Calculated properties

According to DFT (r2SCAN), tetragonal La₄SnSe₃ in #139 has a density of states within about 0.4 eV of the Fermi energy of 0.456 states/eV per atom.

In experiments on CaF2 (Fm-3m), the thermal conductivity is 10 W/(m K) (300 K). According to DFT (PBEsol), cubic CaF₂ in #225 (remark: doubtful: two programs disagree under PBEsol) has an orientation-averaged phonon thermal conductivity at 300 K of 9.535 W m-1 K-1 and an isotopically pure lattice thermal conductivity κ_pure at 300 K, averaged over x, y and z of 9.582 W m-1 K-1.

In the lab, unstrained TeO2 (P41212) shows a volume of 14.66 Å³/atom (diffraction). According to r2SCAN+rVV10, orthorhombic TeO₂ in #43 (biaxial ε_∥ = +3%, (001) plane) has a volume per atom of 15.8 Å³ per atom.

According to r2SCAN+D3(BJ)-ATM, tetragonal K₂TeCl₄I₂ in #139 (under 4.5 GPa pressure) has a computed VBM–CBM gap of 1.45 eV.

According to PET-OMAD-S+D3(BJ) (machine-learned potential), rhombohedral Mg₃V₂O₈ in #166 has a volume per atom of 10.7 Å³ per atom.

At the M06-SX level, tetragonal Ta₂Pb in #139 (biaxial ε_∥ = -1.2%, (110) plane) shows a density of states within about 0.2 eV of the Fermi energy of 0.248 states/eV per atom and an average v_F of 7.814 10⁵ m/s.

Measurements on Hg0.8Cd0.2Te (alloy, F-43m) find a Young's modulus of 48.1 GPa (single crystal, (111) face, Bridgman-grown). According to DFT (PBEsol), Hg4CdTe5 in I-4m2 has an isotropic shear modulus μ (Hill approximation) of 13.98 GPa, an E_VRH of 37.74 GPa, a C11 of 65.51 GPa, a C12 of 24.49 GPa, a C13 of 36.25 GPa and a C33 of 51.08 GPa.

At the DFT (PBEsol) level, cubic SrLaAgSn in #216 shows a bulk resistivity at room temperature of 33.9 micro-ohm cm.

At the DD-PBE0 level, rhombohedral CO₂ in #166 shows a computed VBM–CBM gap of 12.02 eV.

According to SevenNet-l3i5+D3(BJ) (machine-learned potential), monoclinic K₂CaI₂Br₂ in #8 has a transverse acoustic velocity v_T in polycrystalline form of 1.494 km/s and a Debye temperature (elastic) of 149.4 K.

At the DFT-LDA level, trigonal SnNbS₃Se in #156 shows a volume per atom of 20.4 Å³ per atom.

At the DFT (PBEsol) level, Hf2CSe in R-3m shows an E_form of -1.16 eV/atom.

According to DFT (PBEsol), cubic LiYPdGe in #216 has a hole effective mass m_h* harmonically averaged over directions of 0.250 mₑ, an isotropic shear modulus μ (Hill approximation) of 42.87 GPa, an E_VRH of 112.2 GPa, a C11 of 135.1 GPa and a C12 of 78.49 GPa.

According to PBEsol+SOC, tetragonal DyRh₂PtB in #123 has a density of states within about 0.2 eV of the Fermi energy of 1.747 states/eV per atom, a largest on-site spin moment of 4.680 μB and a maximum magnitude of the site-projected orbital moment of 3.107 μB.

At the hybrid DFT (HSE06) level, tetragonal Ta₂NbIn in #123 (using the Zr₂NbIn cell parameters) shows a density of states within about 0.2 eV of the Fermi energy of 0.464 states/eV per atom.

At the DSH level, orthorhombic Mg₃SSe₂ in #71 shows a computed VBM–CBM gap of 3.24 eV.